Calculated properties

When Sr3V2O8 [R-3m] is calculated with r2SCAN, the density ρ is 4.48 g/cm3 and the crystal binding energy relative to isolated atoms is 6.01 eV per atom. When a (001) slab of ZrNi2Si2 [I4/mmm] is calculated with r2SCAN (remark: on the Zr side of (001), N next to Zr, H to Si and Zr), the dissociation barrier of adsorbed NH3 (r2SCAN) is 0.95 eV and the energy of the NH3 dissociation transition state with the r2SCAN functional is -0.121 eV. When SbSiTe3 [R-3] is calculated with r2SCAN+rVV10, the lowest energy change on exchanging the positions of two dissimilar atoms is 1.16 eV. When KCu7P8N16 [I-4] (no spin) is calculated with B3LYP, the density ρ is 4.81 g/cm3. We ran r2SCAN on a (21-30) slab of LaPt5 [P6/mmm] and found that its electron work function is 4.1 eV. When CsCl-type IrGa [Pm-3m] is calculated with r2SCAN, the atomic volume is 14 Å³ per atom. As measured, IrGa (Pm-3m) has a volume of 13.55 Å³/atom (diffraction). When a (01-12) slab of Ba4RuO6 [R-3c] is calculated with r2SCAN, the γ_surf is 0.8 J m⁻². When Ca2Co3O8 [C2/m] is calculated with PBEsol, the surface energy weighted by Wulff facet area fractions is 1.02 J m⁻², the dominant facet family's share of the equilibrium crystal shape (ECS) area is 33 %, the flatness of the equilibrium crystal shape is 1.05, the elongation of the equilibrium crystal shape is 1.19, the sphericity of the equilibrium crystal shape is 0.92 and the formation energy ΔE_f for a 5 nm crystallite is -1.625 eV per atom.